Calculated properties

| Compound | Space group | System | lab value | Method | Remark | Result |
|---|---|---|---|---|---|---|
| HfMoTe4 | - | freestanding sheet | - | HSE06 | doubtful: the k-mesh, or the interpolation on it, may be too coarse | work function φ 5.57 eV |
| MnS4Sr2 | I4/mmm, no. 139 | - | - | PET-OMat-S (machine-learned potential) | - | elastic stiffness coefficient c44 17.76 GPa; Poisson's ratio from the Hill-averaged bulk and shear moduli 0.329; longitudinal sound velocity vl (polycrystalline) 4.685 km/s; transverse elastic wave velocity in the polycrystal 2.365 km/s; Debye temperature from elastic constants 277.9 K |
| PtAgRhAl | Pmmm | - | - | AM05 | - | near-Fermi-level density of states (DOS, window half-width ≈ 0.2 eV) 0.772 states/eV per atom; mean Fermi velocity ⟨vF⟩ 3.510 10⁵ m/s |
| CoHfSi2 | Pmma, no. 51 | - | - | SevenNet-l3i5 (machine-learned potential) | - | bulk modulus 149 GPa |
| NbP | Fm-3m | - | - | PBEsol | - | near-Fermi-level density of states (DOS, window half-width ≈ 0.2 eV) 0.722 states/eV per atom; mean Fermi velocity ⟨vF⟩ 6.793 10⁵ m/s; total energy with respect to the I41md structure 410.4 meV per atom |
| Hf2O6Zr | P-3m1, no. 164 | P = 15 GPa | - | r2SCAN | - | hole effective mass (harmonic mean over directions) 0.702 m₀ |
| BSb | - | freestanding sheet | - | PBE | - | CBM depth below vacuum 4.18 eV |
| Cr3MnSi4 | R3 | -0.8% biaxial strain in the (0001) plane | - | LAK | doubtful | magnetic moment 0.71 μB/atom |
| TaGe | P63/mmc | - | - | LDA | - | near-Fermi-level density of states (DOS, window half-width ≈ 0.2 eV) 0.788 states/eV per atom; mean Fermi velocity ⟨vF⟩ 4.308 10⁵ m/s |
| BiLi2NbO6 | R-3, no. 148 | (0001) plane strained biaxially by +2.4%, remaining dimensions unchanged | - | HSE06@PBE | - | theoretical minimum direct energy gap 3.000 eV |
| GeSc2Se2Te2 | I-4m2, no. 119 | +2% (001) biaxial strain | - | PBEsol | - | V/N 25.9 Å³ per atom |
| Al3SSe2 | - | freestanding sheet | - | PBE | doubtful | me* 0.51 m₀ |
| wolframite NiO4W | - | uniaxial [100] strain of +2.4%, laterally clamped | unstrained NiO4W (P2/c): ordered moment 2.25 μB (single crystal, for Ni, single-crystal neutron diffraction) | BLYP | - | maximum local spin moment 1.565 Bohr magnetons |
| AlBi2FeO6 | R3, no. 146 | -1.5% strain applied along the [0001] axis | - | MACE-MPA-0 (machine-learned potential) | not the ground state | elastic strain energy 1.350 meV per atom; uniaxial normal stress (compression negative) -2.326 GPa |
| PtRu9 | P-6m2, no. 187 | P = 4.5 GPa | - | SCAN | - | near-Fermi-level density of states (DOS, window half-width ≈ 0.2 eV) 0.799 states/eV per atom |
| rhombohedral AgBiSe2 | R-3m, no. 166 | uniaxial [0001] strain of +3%, laterally clamped | - | SCAN | - | theoretical minimum direct energy gap 1.093 eV |
| ordered MoSe0.5Te1.5 | P-6m2, no. 187 | P3m1 atomic arrangement with 15% mixed pairs | - | HSE06@PBE | - | theoretical band gap 0.81 eV |
| C49 Si2Ti | - | - | - | PBE | - | near-Fermi-level density of states (DOS, window half-width ≈ 0.2 eV) 0.272 states/eV per atom |
| Eu3Co6Ga2 | Im-3m | - | - | PBE+U | - | formation energy 0.01 eV per atom |
| Mo3ReTe8 | Pmm2 | - | - | optB88-vdW | - | V/N 27.2 Å³ per atom |
| ScInSi2O7 | C2 | +3% uniaxial strain along [010] | - | MACE-MPA-0 (machine-learned potential) | - | elastic strain energy 4.742 meV per atom; uniaxial normal stress (compression negative) 4.229 GPa |
| Cd3S3SeZn | Pm, no. 6 | +2.25% strain applied along the [010] axis | - | r2SCAN | - | me* 0.15 m₀ |
| HfS4Sn | P2/m, no. 10 | +1.5% (100) biaxial strain | - | PBE+D3(BJ) | - | longest S–X distance (X = first-shell neighbor) 2.640 Å; εzz (z normal to the (100) plane) -1.541 % |
| C5NbTa3Ti | R3m, no. 160 | uniaxial [0001] strain of -3%, laterally clamped | - | RPBE | - | near-Fermi-level density of states (DOS, window half-width ≈ 0.2 eV) 0.274 states/eV per atom |